Calculated properties

Tl$_{3}$SbBr$_{6}$ in P2$_{1}$/c; PBE; volume 38.4 A^3/atom
InNbTi$_{2}$B$_{4}$ in P3m1, spin polarization neglected; PBE; volume 11.5 A^3/atom
Fe$_{2}$Mn$_{3}$Se$_{6}$ in C2; r2SCAN; volume 24.6 A^3/atom
AgLi$_{2}$I$_{3}$ in P$\bar{3}$m1; optB86b-vdW; volume 27.1 A^3/atom
Th$_{4}$BiPbN$_{4}$ in Cmmm; r²SCAN+rVV10; volume 23.3 A^3/atom
CsMoO$_{8}$P$_{2}$ in P2$_{1}$/c; r²SCAN+U; volume 15.4 A^3/atom [experimental value: volume 15.10 Å³/atom (diffraction)]
Ir$_{6}$CeSb in Fm$\bar{3}$m; r2SCAN; volume 16.1 A^3/atom
Mg2PoTe in Pbam; r²SCAN+rVV10; volume 34.9 A^3/atom
Sc$_{2}$TlO$_{3}$Cl$_{3}$ in P$\bar{3}$m1; r²SCAN+rVV10; volume 17.1 A^3/atom
UNi$_{3}$S$_{4}$ in Pm$\bar{3}$n; r2SCAN; volume 16.1 A^3/atom
brownmillerite-type FeMnCa$_{2}$O$_{5}$; r²SCAN+U; volume 12.3 A^3/atom
Cr$_{3}$GeN in Cmcm; r2SCAN; volume 12.3 A^3/atom [experimental value: Cr3GeN (P-421m): volume 11.59 Å³/atom (diffraction)]
Np$_{2}$Se$_{4}$S in P4$_{2}$/nmc; r²SCAN+rVV10; volume 22.5 A^3/atom
Ir$_{3}$Ru$_{3}$Th$_{2}$B$_{4}$ in Imm2; BEEF-vdW; volume 13.9 A^3/atom
PbTlPd$_{9}$Mg in I4mm; r2SCAN; volume 16.2 A^3/atom
alpha-ThSi2-type strontium disilicide; r2SCAN; volume 22.8 A^3/atom [experimental value: volume 22.63 Å³/atom (diffraction)]
Ir$_{6}$TiHfB in P4/nmm; r2SCAN; volume 14.1 A^3/atom
Pb2LuTaO6 in C2/c; r2SCAN; volume 14.2 A^3/atom
cubic barium sulfate; PBE; volume 16.8 A^3/atom [experimental value: BaSO4 (Pnma): volume 14.44 Å³/atom (293 K, diffraction)]
InSc$_{2}$Cl$_{5}$F$_{2}$ in C2/m; r²SCAN+rVV10; volume 24.4 A^3/atom
Pt$_{2}$IrNi$_{4}$Ta$_{3}$ in C2/m; r2SCAN; volume 13.9 A^3/atom
Bi$_{5}$Pr$_{4}$Li$_{2}$Rb$_{4}$ in P$\bar{3}$m1; r2SCAN; volume 44.2 A^3/atom
SrMgTiO4 in Cmc21; r2SCAN; volume 11.5 A^3/atom
KMgAlP2 in Cmme; LAK; volume 23.9 A^3/atom
KNaCdO2 in C2/c; r2SCAN; volume 17.1 A^3/atom
RbB$_{2}$F$_{7}$ in Imm2; r²SCAN0; volume 16.9 A^3/atom
CrNa$_{2}$RbO$_{4}$ in I$\bar{4}$2m; r²SCAN+U; volume 15.5 A^3/atom
AgCs$_{2}$IBr$_{2}$ in Pnma; HSEsol; volume 40.0 A^3/atom
RbMn3ScTe5 in P21; r²SCAN+rVV10; volume 30.3 A^3/atom
CrBaSi$_{2}$O$_{6}$ in P4/mmm; r²SCAN+U; volume 14.5 A^3/atom
MnFeGe in P4/nmm; PBE; volume 13.3 A^3/atom
Ag$_{2}$CuK$_{3}$P$_{2}$ in C2/m; HSE06; volume 26.0 A^3/atom